Computed values

Compound  Symmetry  System  observed  Functional  Result
LiSrBO<sub>3</sub>  P2<sub>1</sub>/c  on the r2SCAN structure  -  DD-r2SCANH with spin-orbit coupling  calculated minimum direct energy gap 8.55 eV
KSbSe<sub>2</sub>  P-1  -  volume = 30.48 Å³/atom (diffraction)  r2SCANh  volume per atom 31.4 Å³/atom
Al2W3O12  Pbcn  -  -  HSE06, Reuss's bound, as under hydrostatic pressure  bulk modulus K 66 GPa
rock salt CaS  -  -  zone-centre TO phonon = 229 cm⁻¹  vdW-DF2  TO(Γ) frequency 210 cm⁻¹